According to DFT (PBEsol), tetragonal ordered PdPtSi0.75Ge0.25 in I4mm has a V/N of 15.0 A^3/atom.
At the rev-vdW-DF2 level, tetragonal CdSnAs2 in P-4m2 shows a V/N of 28.9 A^3/atom.
According to TM, MgCd3S2Te2 in Cm has a V/N of 28.6 A^3/atom.
At the r2SCAN meta-GGA level, SrCa5Pt3Li3 in Cm shows a V/N of 28.5 A^3/atom.
At the r2SCAN+D3(BJ) level, Sb2SnTe4Se in P1 shows a V/N of 36.5 A^3/atom.
According to r2SCAN meta-GGA, tetragonal Ti5WMn4 in P4/mmm has a V/N of 13.6 A^3/atom.
At the PET-OMat-S (machine-learned potential) level, tetragonal VWRu in P4/nmm shows a V/N of 14.6 A^3/atom.
According to PET-OMat-S (machine-learned potential), Hf4IrAs in P4/mcc has a V/N of 19.7 A^3/atom.
According to DFT (PBEsol), monoclinic Ba2Ga2O5 in C2/m has a V/N of 14.8 A^3/atom.
According to WC, monoclinic Ti6P2O in C2/m has a V/N of 13.6 A^3/atom.
At the MACE-MPA-0+D3(BJ) (machine-learned potential) level, tetragonal AgZnAsO4 in I-4 shows a V/N of 15.0 A^3/atom.
According to DFT (PBEsol), tetragonal Pt2Ag3 in P42/m has a V/N of 15.9 A^3/atom.
At the r2SCAN+D4 level, RbKBa4Bi2O10 in C2/m shows a V/N of 18.8 A^3/atom.
At the PET-OMat-S (machine-learned potential) level, tetragonal Rb2CuAuBr6 in I4/mmm shows a V/N of 33.6 A^3/atom.
According to MACE-MPA-0 (machine-learned potential), monoclinic Sr4BiSbBr2 in P21/m has a V/N of 38.7 A^3/atom.
At the r2SCAN meta-GGA level, rhombohedral La3Ga6Si5Ge in R3 shows a V/N of 22.0 A^3/atom.
According to r2SCAN meta-GGA, monoclinic Be8Se5O3 in Cm has a V/N of 12.9 A^3/atom.
At the vdW-DF level, tetragonal GeS2 in P42/nmc shows a V/N of 24.6 A^3/atom. Measurements on GeS2 (I-42d) find a volume of 22.88 Å³/atom (diffraction).
According to DFT (PBEsol), orthorhombic ordered Hf4Al0.5Ga0.5GeB2 in Imm2 has a V/N of 17.0 A^3/atom.
According to DFT (PBEsol), monoclinic Cs2Cu2CrTe4 in C2/m has a V/N of 28.8 A^3/atom.
According to r2SCAN meta-GGA, K4InBr5 in I4/m has a V/N of 36.2 A^3/atom.
At the r2SCAN+rVV10 level, BaHfAs2 in C2/m shows a V/N of 26.2 A^3/atom.
According to r2SCAN meta-GGA, hexagonal CsSnBi in P63mc has a V/N of 44.1 A^3/atom.
According to DFT (PBEsol), Ir2In3 in P-3m1 has a V/N of 19.2 A^3/atom.
At the MACE-MPA-0 (machine-learned potential) level, tetragonal EuZn2Sn2 in P4/nmm shows a V/N of 24.3 A^3/atom.
According to PET-OMat-S (machine-learned potential), hexagonal HfPdSi in P-62m has a V/N of 16.4 A^3/atom. When HfPdSi (Pnma) is measured, the volume is 16.05 Å³/atom (diffraction).
At the PET-OMAD-S (machine-learned potential) level, tetragonal Pt3Cu in P4/mmm shows a V/N of 14.1 A^3/atom.
At the MACE-MPA-0+D3(BJ) (machine-learned potential) level, CdPbTa2O7 in Imma shows a V/N of 13.6 A^3/atom.
At the DFT (PBEsol) level, monoclinic ordered Rb0.5K0.25Na0.25PbSb in Cm shows a V/N of 37.2 A^3/atom.
At the r2SCAN meta-GGA level, triclinic Nb5Pt in P-1 shows a V/N of 17.5 A^3/atom.
According to MACE-MPA-0 (machine-learned potential), monoclinic Cr2Ag2SbS6 in C2/m has a V/N of 22.7 A^3/atom.
According to mBEEF, orthorhombic ordered Cs0.5Rb0.5CdSb0.5As0.5 in Imm2 has a V/N of 34.2 A^3/atom.